Sn7Ni2La3 (space group Cmmm) was studied in r2SCAN meta-GGA, where its net magnetic moment equals 0.00 μB per atom.

Within r2SCAN meta-GGA, AuTl3TeO5 (space group P-1) is found to have a formation energy of -0.82 eV per atom.

ErKS2 (space group R-3m) was studied in HSE06, on r2SCAN+rVV10's cells (remark: 4f levels left out), where its change in the HSE06 band gap for 1% of stretch in the plane equals 77 meV.

LuTlTe2 (space group R-3m) was studied in r2SCAN meta-GGA, where its calculated band gap equals 0.90 eV.

Within r2SCAN+rVV10, CaZn2Si2O7·H2O (space group Aea2) is found to have a net magnetic moment of 0.00 μB per atom.

Within r2SCAN meta-GGA, Cu2Co3Se4 (space group P-4m2) is found to have a largest atomic moment of 2.26 μB, a magnetisation of 0.00 T and a lead of parallel spins over the best other order of -153 meV per magnetic atom.

BiYBa2O6 (space group C2/m) was studied in r2SCANh, where its calculated least direct gap equals 3.69 eV, its density equals 7.06 g/cm³ and its energy above competing phases equals -96 meV/atom.

ThOI (space group R-3m) was studied in r2SCAN+rVV10, where its calculated least direct gap equals 0.89 eV.

Within HSE06 hybrid DFT, AlSr2LiO4 (space group I-4) is found to have a net magnetic moment of 0.00 μB per atom.

NiFeZr2Si2 (space group P-62m) was studied in r2SCAN meta-GGA, where its density equals 6.42 g/cm³, its energy above competing phases equals 67 meV/atom, its cohesive energy equals 5.76 eV/atom and its states at Fermi level equals 0.42 per eV per atom.

WCdCa2O6 (space group P2_1/c) was studied in r2SCAN+U, where its formation energy equals -2.63 eV per atom.

ottemannite Sn2S3 (space group Pnma) was studied in r2SCAN+rVV10, where its density equals 4.67 g/cm³, its energy above competing phases equals -1 meV/atom and its cohesive energy equals 3.75 eV/atom. Experimentally, it has a density of 4.87 g/cm³ (ottemannite, synthetic).

BaCo2Zn2B (space group P4/mmm) was studied in r2SCAN meta-GGA, where its formation energy equals -0.03 eV per atom.

Ac4C2Cl5 (space group Immm) was studied in r2SCAN+rVV10, where its volume equals 26.9 Å³ per atom.

Within r2SCAN meta-GGA, Cr3FeS6 (space group R3) is found to have a largest atomic moment of 3.40 μB, a magnetisation of 0.25 T and a lead of parallel spins over the best other order of -145 meV per magnetic atom.

Nb2CaN2 (space group R-3m) was studied in r2SCAN meta-GGA, where its shear modulus equals 132 GPa and its Young's modulus equals 326 GPa.

Sc5Sb3 (space group P6_3/mcm) was studied in DFT (PBEsol), where its volume equals 22.1 Å³ per atom.

Mo5Cr3Li4O16 (space group Cm) was studied in r2SCAN+U, where its density equals 5.11 g/cm³ and its energy above competing phases equals 54 meV/atom.

Within HSE06 hybrid DFT, VK2RbO4 (space group Ccc2) is found to have a calculated band gap of 5.55 eV.

Within r2SCAN meta-GGA, Mo3SiO8 (space group P3m1) is found to have a net magnetic moment of 0.00 μB per atom.

Within DFT (PBE), Mn3Cs2Te4 (space group Ibam) is found to have a net magnetic moment of 0.00 μB per atom.

AlMg4SbTe4 (space group P3m1) was studied in r2SCAN meta-GGA, where its density equals 3.82 g/cm³ and its cohesive energy equals 3.08 eV/atom.

ditungsten boride (space group I4/mcm) was studied in r2SCAN meta-GGA, where its density equals 17.09 g/cm³, its energy above competing phases equals -13 meV/atom, its cohesive energy equals 7.64 eV/atom and its states at Fermi level equals 0.54 per eV per atom. Measurements on W2B (I4/mcm) find a density of 17.09 g/cm³.

Within r2SCAN meta-GGA, CoTaHf (space group Fmmm) is found to have a volume of 16.3 Å³ per atom.

Within HSE06+D3, BiAsS3 (space group R3c) is found to have a calculated band gap of 1.03 eV.

Within a learned potential, quasi-harmonic to first order, on a structure that the potential relaxed and DFT didn't, AgBaP (space group P6_3/mmc) is found to have a thermal expansion along c at 300 K by a learned potential of 16.4 10⁻⁶/K.

MgCu2CaN2 (space group P-4m2) was studied in r2SCAN meta-GGA, where its formation energy equals -0.53 eV per atom.

Within r2SCAN+rVV10, HgBaSe2 (space group Pnma) is found to have a volume of 31.2 Å³ per atom. In the lab, HgBaSe2 (Pmc21) shows a volume of 30.76 Å³/atom (153 K, diffraction).

Lu2(CN2)3 (space group R32) was studied in HSE06 hybrid DFT, where its calculated band gap equals 4.92 eV.

Within r2SCAN meta-GGA, CaO6 (space group I4_1/amd) is found to have a volume of 15.7 Å³ per atom.

Within PBE+D3, rhodium oxyhydroxide (space group Pnnm) is found to have a volume of 8.2 Å³ per atom.

pyrite-type silicon dioxide (space group Pa-3) was studied in DFT (PBE), where its formation energy equals -2.21 eV per atom. Experimentally, SiO2 (low quartz, P3121) has a formation enthalpy of -910.86 kJ/mol (298.15 K, fluorine combustion calorimetry).